First-principles data

Bi6Se2Te7 [C2/m] | rev-vdW-DF2 | m_e* 0.10 m_0
modified spinel magnesium orthosilicate, under uniaxial strain of -1% in the [001] direction | PET-OMAD-S (machine-learned potential) | total energy per atom referenced to zero strain 0.665 meV atom⁻¹ | σ (uniaxial, tension positive) -2.211 GPa
B2 N1 P1 [R3m] | PET-MAD-S 1.6 (machine-learned potential) | cell volume per atom 8.8 A^3/atom
zincblende Si0.5Ge0.5 | GW (G₀W₀@PBE) | calculated band gap E_g 1.05 eV [expt.: Si0.5Ge0.5 (alloy, amorphous): optical gap = 1.43 eV (film, hydrogenated a-Si,Ge:H, about 50 at.% Ge, magnetron sputtered, Tauc plot)]
Al1 Br1 P1 Rb1 [Cc], (100)-plane biaxial strain: +1.5%, cell clamped out of plane | DFT-HSE06 | calculated smallest valence-to-conduction band gap at the same k-point 2.832 eV
Cd1 In1 O4 Sc1 [R3m] | DFT-r2SCAN (remark: doubtful: it includes the strain energy of another functional's geometry) | ΔH_f -2.32 eV per atom
Hf1 V1 [Pm-3m] | DFT-PBEsol (remark: not the ground state) | Debye characteristic temperature from elastic data 197.2 K
Hf1 Mo1 N2 [P-6m2] | PET-OMAD-S (machine-learned potential) | cell volume per atom 10.5 A^3/atom
NbSn2 [Fddd] | DFT-PBE | average DOS within approximately ±0.4 eV of the Fermi level 0.505 states/eV per atom
Mg1 O8 Sn1 V2 [Amm2] | PET-OMat-S (machine-learned potential) | lowest Γ-point phonon frequency excluding acoustic modes (imaginary reported as negative) -202.4 cm-1
Nb1 S3 Se1 W1 [Cm] | PBE+D3(BJ) | ΔH_f -0.96 eV per atom
CsCl-type SiRu [Pm-3m] | DFT-PBE | cell volume per atom 12.6 A^3/atom
yttrium chloride, 2D slab, biaxial in-plane strain ε = -1.5% | DFT-PBE (remark: without LO-TO splitting) | highest optical phonon frequency at Γ 306 cm-1
Cl4 Cs6 O1 [R-3c], (0001)-plane biaxial strain: +2%, cell clamped out of plane | DFT-HSE06 | calculated band gap E_g 3.00 eV
Al1 Ga1 In2 Se6 [R3], under uniaxial strain of +1% in the [0001] direction | DFT-PBE | total energy per atom referenced to zero strain 0.575 meV atom⁻¹ | σ (uniaxial, tension positive) 0.800 GPa
Ba2ZrTiO6 [P4/mmm], +1% biaxial strain in the (100) plane | DFT-PBEsol | total energy per atom referenced to zero strain 2.765 meV atom⁻¹ | mean in-plane stress σ_∥ (positive = tensile) 3.325 GPa
Mn1 Nb1 Ta1 V3 [R3m], +2% equibiaxial strain in (0001) | PET-MAD-S 1.6 (machine-learned potential) | cell volume per atom 14.9 A^3/atom
Sn2ZrTiO6 [Pmm2], -1.5% uniaxial strain along [010] | DFT-PBEsol | cell volume per atom 13.5 A^3/atom
Hf1 O6 Pb2 Ti1 [P4mm] | DFT-PBE | ρ_calc 8.807 g/cm³ | mean nearest-neighbour (NN) spacing 2.058 Å | unit-cell parameter a 5.685 Å | c 4.298 Å | average distance from the Hf site to its 5 nearest neighbors 2.068 Å
O4 Ti1 V1 [I-4m2] | DFT-PBE | maximum site-projected spin moment 0.977 μ_B
Ir2 Ta1 Ti1 [P4/mmm] | DFT-r2SCAN (remark: doubtful: it includes the strain energy of another functional's geometry) | ΔH_f -0.81 eV per atom
orthorhombic PdSn, -1% equibiaxial strain in (100) | DFT-r2SCAN | unit-cell parameter a 6.236 Å | length of lattice vector b 3.879 Å | c 6.410 Å | ρ_calc 9.645 g/cm³ | mean nearest-neighbour (NN) spacing 2.669 Å | shortest bond length from Pd to its first coordination sphere 2.669 Å [expt.: PdSn (Pnma): a = 6.13, b = 3.87, c = 6.32 Å (diffraction, on the paper's own axes)]
La5Ge3 [P63/mcm] | SevenNet-l3i5 (machine-learned potential) | cell volume per atom 30.8 A^3/atom
LiAgCl2 [R-3m] | PBE+D3 | m_e* 0.54 m_0
Mn1 Ni1 Rh1 Sn1 [F-43m] | DFT-PBE | average DOS within approximately ±0.2 eV of the Fermi level 0.764 states/eV per atom | mean Fermi velocity ⟨v_F⟩ 4.042 10⁵ m/s | spin polarization near the Fermi level -32.83 % | maximum site-projected spin moment 3.574 μ_B
B1 Ga1 N1 P1 [P-6m2] | LDA (VWN) | calculated smallest valence-to-conduction band gap at the same k-point 0.899 eV
body-centered cubic vanadium | DFT-PBEsol | bulk modulus K 197 GPa [expt.: bulk modulus = 155 GPa (298 K)]
ZrSnTe4, sheet, +1.6% biaxial strain in its plane | DFT-PBEsol (remark: doubtful) | average DOS within approximately ±0.2 eV of the Fermi level 0.333 states/eV per atom
Au2 Cs1 Sc3 Te6 [C2/m], under uniaxial strain of +1.5% in the [010] direction | DFT (LDA) | total energy per atom referenced to zero strain 0.885 meV atom⁻¹ | σ (uniaxial, tension positive) 0.686 GPa
Cd5ZnS5Se [P2] | DFT-PBEsol | ΔH_f -0.63 eV per atom
ordered In0.5Ga1.5O3 [Cm], +1% equibiaxial strain in (001) | HSE06@PBE | calculated smallest valence-to-conduction band gap at the same k-point 3.151 eV [expt.: In0.5Ga1.5O3 (alloy, monoclinic beta-Ga2O3 type (dominant), C2/m): band gap = 4.55 eV (film)]
La5 O9 Y1 [Cm], (010)-plane biaxial strain: -3.6%, cell clamped out of plane | WC | calculated band gap E_g 3.74 eV